We ran DFT-PBEsol on NbTaCr₂O₈ (space group Imm2) and found that its heat of formation is -2.5 eV per atom.

We ran DFT-HSE06 on ordered Mg₀.₅Zn₀.₅O (space group R-3m) (-1.6% biaxial epitaxial strain on (0001), i.e. {111} referred to the cubic parent cell) and found that its calculated width of the largest electronic gap close to EF is 4.254 eV and its calculated occupied-unoccupied gap is 4.254 eV. Experiment gives Mg0.5Zn0.5O (alloy, P63mc) a band gap of 4.5 eV (film).

When ordered GaTe₀.₅S₀.₅ (space group R3m) is calculated with SCAN, the directionally averaged hole effective mass (harmonic mean) is 0.422 m_0.

When a free-standing 2D crystal of ordered In₀.₅Ga₀.₅Se (space group P-3m1) (2-layer stack) is calculated with DFT (LDA), the CBM depth below vacuum is 4.8 eV.

We ran HSE06@PBE on the P_O defect (site 2 of 5) in ordered Ge₀.₅Si₀.₅O₂ (space group C2) (1 in every 24 substituted) (remark: doubtful) and found that its calculated width of the largest electronic gap close to EF is 2.716 eV.

When the neutral V_Be defect in LiBe₂ (space group Fd-3m) (simulation box of 48 atoms) is calculated with PBE+D4, the N(E) within ~0.4 eV of EF is 0.272 states/eV per atom.

We ran PBE+D3(BJ) on a thin film exposing the (101) face of In₂Ag (≈9 Å thick, In → Au substitution at the outermost In sites) (remark: doubtful) and found that its N(E) within ~0.2 eV of EF is 0.406 states/eV per atom.

When Mo₂WSe₆ (space group Cm) is calculated with PET-OMat-S+D3(BJ) (machine-learned potential), the Voigt–Reuss–Hill shear modulus is 35.24 GPa, the isotropic Young's modulus in the Voigt–Reuss–Hill (VRH) scheme is 87.13 GPa and the VRH Poisson's ratio is 0.236.